DFT results

rhombohedral AgBiSe2 (#166), +1.2% biaxial strain in the (11-20) plane; DFT (PBE); volume per atom 25.6 Å³ per atom; vs measured: unstrained AgBiSe2 (R-3m): volume 24.77 Å³/atom (diffraction)
copper vanadium oxide (CuV2O6) (#12); DFT (PBE); volume per atom 12.9 Å³ per atom
Ag5CuSn2 intermetallic (#11), -1.2% uniaxial strain along [001]; DFT (PBEsol); volume per atom 17.4 Å³ per atom
Zr3Mo3GaSn intermetallic (#146), +2.25% uniaxial strain along [1-100]; MACE-MPA-0 (machine-learned potential); volume per atom 18.6 Å³ per atom
SrBaZr2O6 (Pmm2); DFT (PBEsol); volume per atom 14.4 Å³ per atom
beta-VSO5; PBE+U; volume per atom 12.4 Å³ per atom; vs measured: volume 11.70 Å³/atom (292 K, diffraction)
HoTb2FeSn2 (Pnma); DFT (PBE); volume per atom 25.7 Å³ per atom
ordered MgSe0.4Te0.6 (#119); RPBE; volume per atom 32.9 Å³ per atom
rock-salt GeS (#225); DFT (PBE); volume per atom 20.0 Å³ per atom; vs measured: GeS (Pnma): volume 20.48 Å³/atom (diffraction)
Fe3Al (Fm-3m), at 5 GPa; SevenNet-0 (machine-learned potential); volume per atom 11.4 Å³ per atom
bismuth telluride (BiTe) (#216); PBE+D3; volume per atom 46.4 Å³ per atom; vs measured: BiTe (P-3m1): volume 33.94 Å³/atom (diffraction)
GeSi2C3 (#156); r2SCAN+D3(BJ); volume per atom 10.8 Å³ per atom